DFT results

ordered CuGa0.5Al0.5Te2 (I-4) / AK13 / theoretical widest gap near the Fermi level 1.141 eV / theoretical gap between filled and empty levels 1.141 eV [measured: CuGa0.5Al0.5Te2 (alloy, I-42d): band gap 1.42 eV (nanostructure)]
2H-tungsten(IV) selenide (P63/mmc) / hybrid DFT (HSE06) / theoretical widest gap near the Fermi level 1.493 eV / theoretical gap between filled and empty levels 1.493 eV [measured: band gap 1.16 eV (single crystal, indirect, photocurrent spectroscopy)]
ordered Ge0.375Si0.625 (I-42m), P_Ge (site 1 of 2), 1 in 12 / TASK / theoretical widest gap near the Fermi level 0.711 eV / theoretical gap between filled and empty levels 0.000 eV
thallium iron fluoride (TlFeF6) (R-3), neutral F_i, 32-atom cell / vdW-DF-cx (remark: doubtful) / theoretical widest gap near the Fermi level 0.561 eV
GeAs2Te4 (R-3m) / HISS / theoretical widest gap near the Fermi level 0.564 eV / theoretical gap between filled and empty levels 0.564 eV
ordered PbSe0.625Te0.375 (P2/m), Al_Pb (site 3 of 4), 1 in 16 / hybrid DFT (HSE06) / theoretical widest gap near the Fermi level 0.748 eV / theoretical gap between filled and empty levels 0.000 eV
ordered Mg0.125Cd0.875Se0.5Te0.5 (P3m1), far pair / hybrid DFT (HSE06) / theoretical widest gap near the Fermi level 1.194 eV / theoretical gap between filled and empty levels 1.194 eV
strontium ruthenium oxide (SrRu2O6) (P-31m), Os_Ru, 1 in 6 / r2SCAN50 / theoretical widest gap near the Fermi level 5.698 eV / theoretical gap between filled and empty levels 5.698 eV / net spin moment of the cell 0.000 μB / largest spin moment on one atom 1.990 μB [measured: undoped SrRu2O6 (P-31m): band gap 0.4 eV (single crystal, 10 K, Ru L3 RIXS)]
ordered Mg0.25Cd0.75Se0.25Te0.75 (R3m), neutral Se_Te (site 1 of 3), 32-atom cell / LAK / theoretical widest gap near the Fermi level 1.396 eV / theoretical gap between filled and empty levels 1.396 eV
Ga7BAs4Sb4 (Amm2), Se_As (site 1 of 3), 1 in 8 / hybrid DFT (HSE06) / theoretical widest gap near the Fermi level 0.578 eV / theoretical gap between filled and empty levels 0.000 eV
CsH2I (Pmmn) / hybrid DFT (HSE06) / theoretical widest gap near the Fermi level 5.483 eV / theoretical gap between filled and empty levels 5.483 eV
strontium lead oxide (Sr4PbO5) (I4), neutral Sr_Pb, 40-atom cell / DFT (LDA) / theoretical widest gap near the Fermi level 2.571 eV / theoretical gap between filled and empty levels 2.571 eV